When Sc2RbCl7 (space group Cmmm, no. 65) (-1.5% isotropic strain within the (001) plane) is calculated with DD-PBE0, the calculated smallest direct gap is 4.978 eV.
We ran r2SCAN+D3(BJ) on PtSnS2TeSe (space group C2/m, no. 12) (uniaxial strain ε = +2.4% along [010]) and found that its energy relative to the unstrained cell is 4.308 meV/atom and its uniaxial stress, positive in tension is 2.401 GPa.
When Co2RuNb (space group P4/mmm, no. 123) ([001], [110] shear strain component = +4.5%) is calculated with HSE06 hybrid DFT, the density of states within about 0.2 eV of the Fermi level is 0.545 states/eV per atom, the mean Fermi velocity is 5.106 10⁵ m/s, the energy relative to the unstrained cell is 14.46 meV/atom and the shear stress is 8.407 GPa.
We ran r2SCAN+SOC on HfSi7 (space group Fm-3m, no. 225) and found that its density of states within about 0.2 eV of the Fermi level is 0.349 states/eV per atom.
We ran SevenNet-0 (machine-learned potential) on AgLi2PSe2S2 (space group Fmm2, no. 42) and found that its shear modulus (Hill average) is 7.62 GPa, its Young's modulus (Hill average) is 20.87 GPa, its highest zone-centre vibration of the computed cell is 439.2 cm⁻¹, its energy of mixing from Li2AgPS4 and Li2AgPSe4 in the I-42m structure is 3.369 meV/atom, its Poisson's ratio (Hill average) is 0.370 and its longitudinal speed of sound in a polycrystal is 3.260 km/s.
We ran r2SCAN meta-GGA on LiAg2SbS4 (space group I-4) (remark: without LO-TO splitting) and found that its highest zone-center phonon frequency is 364 cm-1.
We ran r2SCAN+rVV10 on TiSeTe (space group P-3m1, no. 164) (keeping the HfSeTe lattice) and found that its calculated band gap is 0.00 eV.
We ran SOGGA on WHf3Ti2C3 (space group P3m1, no. 156) and found that its formation energy is -0.56 eV/atom.
When AgInSb (space group P4/nmm) is calculated with MACE-MPA-0 (machine-learned potential), the formation energy is 0.04 eV/atom.
We ran DFT (PBEsol) on Zr2CO (space group P4/mmm, no. 123) and found that its lowest optical phonon at the zone centre (negative if imaginary) is 188.0 cm⁻¹.
We ran DFT (PBEsol) on RuZn3 (space group P63/mmc, no. 194) and found that its volume is 13.2 Å³/atom. Experiment gives RuZn3 (I4/mmm) a volume of 13.80 Å³/atom (293 K, diffraction).
We ran r2SCAN+SOC on Ir3In2Al (space group P4/mmm) (+3.6% biaxial strain in the (001) plane, other dimensions held) and found that its calculated band gap is 0.00 eV.